First-principles data

A15 Mo3Al (Pm-3n) by PBE -> D(E) averaged from about 0.2 eV below to about 0.2 eV above EF 0.463 states/eV per atom
O3-NaCoO₂ (R3̄m, No. 166) by MACE-MPA-0 (machine-learned potential) -> V/N 10.0 Å^3/atom
MgCdZn₂O₄ (Pm, No. 6), +3% shear deformation between [100] and [010] by r2SCAN+D3(BJ) -> theoretical direct gap Eg,dir 1.190 eV
In2SbBi (R3m), -0.8% biaxial strain in the (0001) plane by PET-OMAD-S (machine-learned potential) -> V/N 35.8 Å^3/atom
W₂Mo₂S₃Te₅ (Pm, No. 6) by HSE06@PBE -> theoretical VBM–CBM gap 1.15 eV
AuCu₂Sn (Ama2, No. 40) by PBEsol -> E_f -0.03 eV per atom
Ga₂TeS (R3̄m, No. 166) by PBEsol -> D(E) averaged from about 0.2 eV below to about 0.2 eV above EF 0.414 states/eV per atom, average Fermi velocity 8.564 10⁵ m/s, G_Hill 21.27 GPa, E_Hill 57.53 GPa, second-order elastic constant C11 94.64 GPa, second-order elastic constant C12 54.03 GPa
Gd₃TiC (Pm3̄m, No. 221) by PBE -> V/N 25.1 Å^3/atom
Mg₁₇La₂ (P6₃/mmc, No. 194), biaxial ε∥ = -3%, (112̄0) plane by PBE -> V/N 23.7 Å^3/atom [measured: unstrained Mg17La2 (P63/mmc): volume 25.05 Å³/atom (diffraction)]
Cu₄Ag₂GaSn (Amm2, No. 38), biaxial ε∥ = +2%, (010) plane by PBEsol -> D(E) averaged from about 0.2 eV below to about 0.2 eV above EF 0.272 states/eV per atom, elastic strain energy 2.348 meV/atom, half-trace of the in-plane stress tensor (compression negative) 0.877 GPa
CuIn₂SnO₆ (P6̄m2, No. 187) by r2SCAN -> D(E) averaged from about 0.2 eV below to about 0.2 eV above EF 0.090 states/eV per atom, degree of spin polarisation around EF -53.65 %, largest on-site spin moment 0.718 Bohr magnetons
CdZnSeTe (Pmm2, No. 25) by LDA -> E_f -0.29 eV per atom
LaYRh₆Al₄ (P6/mmm, No. 191) by PET-OMat-S (machine-learned potential) -> G_Hill 70.53 GPa, E_Hill 180.5 GPa, second-order elastic constant C11 226.4 GPa, second-order elastic constant C12 68.30 GPa, second-order elastic constant C13 100.9 GPa, second-order elastic constant C33 238.7 GPa
rocksalt PbSe, at 1 GPa by PBEsol (remark: doubtful: the gap is so narrow that the bands may be inverted) -> CBM effective mass 0.10 mₑ [measured: PbSe (NaCl type, Fm-3m) at ambient pressure: electron mass 0.048 m_e (density-of-states, single valley)]
Cs₄P₂S₅ (Cm, No. 8) by PET-OMat-S (machine-learned potential) -> incompressibility 14 GPa
VSnS₄ (C2/m, No. 12), ε_[001] = +1.6%, uniaxial by PBE+D3(BJ) -> net spin moment 0.11 μ_B/atom